DFT results

Task: estimate the hybrid DFT (HSE06) result for monoclinic Ni<sub>5</sub>Cu<sub>2</sub> (C2/m).
Answer: calculated bandgap energy 0.00 eV

Task: estimate the GW (G0W0@r2SCAN) result for tetragonal Ga<sub>2</sub>SiSe (I-42d).
Answer: calculated bandgap energy 1.86 eV

Task: estimate the hybrid DFT (HSE06) result for the (100) surface of Zn2AlNO2 (Cmc21) (14.2 Å film).
Answer: calculated bandgap energy 3.37 eV

Task: estimate the hybrid DFT (HSE06) result for orthorhombic BaCaSi (Pnma).
Answer: calculated bandgap energy 0.67 eV

Task: estimate the hybrid DFT (HSE06) result for monoclinic CsI<sub>2</sub> (C2/m).
Answer: calculated bandgap energy 2.50 eV

Q: What does hybrid DFT (HSE06) give for monoclinic Ta<sub>6</sub>FeRu (C2/m)?
A: The calculated bandgap energy is 0.00 eV.

Task: estimate the hybrid DFT (HSE06) result for monoclinic MoMn<sub>2</sub>Si (C2/m).
Answer: calculated bandgap energy 0.00 eV

Q: What does hybrid DFT (HSE06) give for a (10-11) film of BaFe2H6 (about 9 Å thick (on the ordered crystal's own axes), with Cl for the outermost H)?
A: The calculated bandgap energy is 0.00 eV.

Q: What does DFT-PBEsol give for a (11-20) slab of rhombohedral AlBiS<sub>2</sub> (R-3m) (t<sub>film</sub> = 5.2 Å)?
A: The calculated bandgap energy is 0.00 eV.

Q: What does DFT-PBEsol give for a (10-10) slab of hexagonal Ti<sub>2</sub>ZnAl<sub>3</sub> (P6<sub>3</sub>/mmc) (t<sub>film</sub> = 8.9 Å)?
A: The calculated bandgap energy is 0.00 eV.

Q: What does HSE03 give for a (10-10) slab of kotulskite (PdTe) (t<sub>film</sub> = 14.4 Å)?
A: The calculated bandgap energy is 0.00 eV.
Measurements on bulk PdTe (P63/mmc) find a band gap of 0 eV (a metal, no gap).

Task: estimate the DFT (LDA) result for a slab model of the (001) surface of La<sub>2</sub>Au<sub>4</sub>Ag<sub>3</sub> (around 7 Å in thickness, indices relative to the ordered structure's axes, outermost Au exchanged for Zn).
Answer: calculated bandgap energy 0.00 eV

Task: estimate the r2SCAN+SOC result for a (100) slab of monoclinic Au<sub>2</sub>CuSn<sub>3</sub> (C2/m) (t<sub>film</sub> = 6.5 Å).
Answer: calculated bandgap energy 0.00 eV

Task: estimate the DFT (r2SCAN) result for a (100) slab of triclinic NaPSe<sub>3</sub> (P-1) (t<sub>film</sub> = 17.6 Å).
Answer: calculated bandgap energy 1.57 eV

Q: What does r2SCAN+D3(BJ) give for a (010) slab of monoclinic SrAgBiSe<sub>3</sub> (P2<sub>1</sub>/m) (t<sub>film</sub> = 10.4 Å)?
A: The calculated bandgap energy is 1.67 eV.

Q: What does rev-vdW-DF2 give for orthorhombic Hf<sub>2</sub>TaNbGe<sub>2</sub> (Immm)?
A: The calculated bandgap energy is 0.00 eV.

Q: What does DFT-PBEsol give for a (10-10) film of PtAg5 (about 13 Å thick ({11-20} on the underlying hexagonal axes), with Au for the outermost Ag)?
A: The calculated bandgap energy is 0.00 eV.

Task: estimate the hybrid DFT (HSE06) result for tetragonal Cd<sub>4</sub>MnS<sub>4</sub>Se (I-4).
Answer: calculated bandgap energy 1.87 eV

Q: What does hybrid DFT (HSE06) give for the (001) surface of CaAg3Ga3 (P21/m) (8.9 Å film)?
A: The calculated bandgap energy is 0.00 eV.

Task: estimate the HSEsol result for a (100) slab of tetragonal HfRuPdGa (I-4m2) (t<sub>film</sub> = 8.4 Å).
Answer: calculated bandgap energy 0.00 eV

Task: estimate the DFT (r2SCAN) result for Ta5Pt (Cmmm).
Answer: calculated bandgap energy 0.00 eV

Q: What does DFT (r2SCAN) give for HfTaMn2 (Fm-3m)?
A: The calculated bandgap energy is 0.00 eV.

Q: What does HISS give for a (010) slab of monoclinic Ca<sub>2</sub>LaTaO<sub>6</sub> (C2/m) (t<sub>film</sub> = 5.9 Å)?
A: The calculated bandgap energy is 4.50 eV.

Q: What does DFT-PBEsol give for a (010) slab of orthorhombic Ag<sub>2</sub>Au<sub>2</sub>AsF (Fdd2) (t<sub>film</sub> = 3.6 Å)?
A: The calculated bandgap energy is 0.99 eV.